r2SCAN predicts that a (11-20)-oriented rhombohedral CrCuSe2 surface [R3m] (7.3 Å film) (remark: doubtful: it includes the strain energy of another functional's geometry) has an E_surf of 0.62 J/m². PBEsol gives cubic OsCaSrH6 [F-43m] a formation energy from the elements of -0.65 eV atom⁻¹. MACE-MPA-0 (machine-learned potential) predicts that CsKSnCl6 [F-43m] has an isotropic shear modulus μ (Hill approximation) of 4.73 GPa, an aggregate Young's modulus Y (VRH) of 11.73 GPa, a c11 of 12.83 GPa, a c12 of 4.82 GPa, a c44 of 5.29 GPa and a νH of 0.239. PBEsol gives Hg on the Ga site (Hg_Ga) (site 2 of 5) in trigonal Al3Ga5N8 [P3m1] (1 in 15) (remark: doubtful: it includes the strain energy of another functional's geometry) a substitutional energy of 5.10 eV. LDA gives rhombohedral In2RbCsBr3F3 [R3m] a calculated density of 4.840 g/cm3, an average nearest-neighbor distance of 2.520 Å, an a-axis lattice constant of 7.241 Å, a c lattice constant of 16.88 Å, a Cs–neighbour distance averaged over the 3 closest atoms of 2.936 Å and a Rb–neighbour distance averaged over the 3 closest atoms of 3.476 Å. r2SCAN+rVV10 gives Pb substituting for Bi (site 1 of 3) in Bi3SbSe3Te3 [P1] (1 in 9) (remark: doubtful: it includes the strain energy of another functional's geometry) a substitutional energy of 0.04 eV. PBEsol predicts that tetragonal Ba6SiGeO10 [I-42m] (remark: doubtful: the cell and its end members may not have kept one structure) has an E_mix (ref. Ba3GeO5 and Ba3SiO5, both I4/mcm) of 2.336 meV per atom. HSE06 predicts that Sb substituting for Se in MnSe2O6 [P21/c] (25% Sb) has a calculated widest gap in the density of states around EF of 1.675 eV, a calculated highest occupied to lowest unoccupied eigenvalue gap of 1.675 eV, a net spin magnetisation per cell of 5 μB and a maximum atom-resolved spin moment of 2.943 μB. PBEsol predicts that HfZrO3S [Pmm2] has a calculated widest gap in the density of states around EF of 2.006 eV and a calculated highest occupied to lowest unoccupied eigenvalue gap of 2.006 eV. PBEsol predicts that the (11-20) surface of CdSnAs2 [R-3m] (7.9 Å film) has a density of electronic states g(E) within roughly 0.2 eV on either side of the Fermi level of 0.449 states/eV per atom. PBEsol gives 2H-MnBaO3 [P63/mmc] (remark: doubtful) a maximum atom-resolved spin moment of 2.393 μB. As measured, MnBaO3 (P63/mmc) has an ordered moment of 1.31 μB (for Mn, 1.7 K, neutron powder diffraction). PBEsol predicts that Li on the Cd site (Li_Cd) in hexagonal CdNaP [P63mc] (1 in 8) has an a-axis lattice constant of 4.291 Å, a c lattice constant of 9.325 Å, an average bond length at the dopant site (3 nearest neighbors) of 2.446 Å and a relative change in mean atomic volume of -1.311 %.